When Ge3N4 (I-43d) is calculated with GGA-PBEsol, the lowest optical phonon at the zone centre (negative if imaginary) is 143.5 cm⁻¹, the mean electronic relative permittivity is 5.820, the long-wavelength refractive index (mean over directions) is 2.412 and the birefringence (extraordinary less ordinary index) is 0.000. In the lab, Ge3N4 (Fd-3m) shows a refractive index of 2.4 (Brillouin scattering combined with laser ultrasonics).

When GaO8Sc3Zn2 (R-3m) is calculated with MACE-MPA-0 (machine-learned potential), the lowest optical phonon at the zone centre (negative if imaginary) is 100.5 cm⁻¹.

We ran MACE-MPA-0 (machine-learned potential) on Co4NiSi10 (Immm) and found that its lowest optical phonon at the zone centre (negative if imaginary) is 93.57 cm⁻¹.

When Fe2Ni (Fm-3m) is calculated with GGA-PBE, the lowest optical phonon at the zone centre (negative if imaginary) is 187.7 cm⁻¹.

When H4K2Mg (I4/mmm) (biaxial ε∥ = +2.4%, (001) plane) is calculated with GGA-PBEsol, the lowest optical phonon at the zone centre (negative if imaginary) is 105.7 cm⁻¹, the mean electronic relative permittivity is 3.277, the long-wavelength refractive index (mean over directions) is 1.810 and the birefringence (extraordinary less ordinary index) is -0.047.

When Br2CsF (P4/mmm) is calculated with PET-MAD-S 1.6 (machine-learned potential), the lowest optical phonon at the zone centre (negative if imaginary) is -40.31 cm⁻¹.

We ran MACE-MPA-0+D3(BJ) (machine-learned potential) on AlCu2InO4 (P-3m1) (biaxial ε∥ = -2.4%, (0001) plane) and found that its lowest optical phonon at the zone centre (negative if imaginary) is 51.92 cm⁻¹.

When HgIn2Se4 (I-4) is calculated with PET-MAD-S 1.6 (machine-learned potential), the lowest optical phonon at the zone centre (negative if imaginary) is 41.18 cm⁻¹.

We ran GGA-PBEsol on antifluorite Li2Se and found that its lowest optical phonon at the zone centre (negative if imaginary) is 288.1 cm⁻¹, its mean electronic relative permittivity is 4.428, its long-wavelength refractive index (mean over directions) is 2.104 and its birefringence (extraordinary less ordinary index) is 0.000.

When As2Te3 (C2/m) is calculated with SevenNet-l3i5+D3(BJ) (machine-learned potential), the lowest optical phonon at the zone centre (negative if imaginary) is 35.30 cm⁻¹.

We ran GGA-PBEsol on GeHfO8Sn2 (Pm) and found that its lowest optical phonon at the zone centre (negative if imaginary) is 44.08 cm⁻¹.

When CdHg4SnSr2 (R-3m) is calculated with PET-OMAD-S (machine-learned potential), the lowest optical phonon at the zone centre (negative if imaginary) is 28.18 cm⁻¹.

When Pb3Si3Sn2 (P3m1) is calculated with SevenNet-l3i5 (machine-learned potential), the lowest optical phonon at the zone centre (negative if imaginary) is 19.34 cm⁻¹.

We ran AM05 on wurtzite GaAs (P63mc) (+3.6% uniaxial strain along [0001]) and found that its lowest optical phonon at the zone centre (negative if imaginary) is 60.01 cm⁻¹.

We ran GGA-PBE on CdMgS4Zn2 (Pm) and found that its lowest optical phonon at the zone centre (negative if imaginary) is 56.75 cm⁻¹.

We ran GGA-PBEsol on C7Si (P-43m) (biaxial ε∥ = +0.8%, (001) plane) and found that its lowest optical phonon at the zone centre (negative if imaginary) is 519.4 cm⁻¹.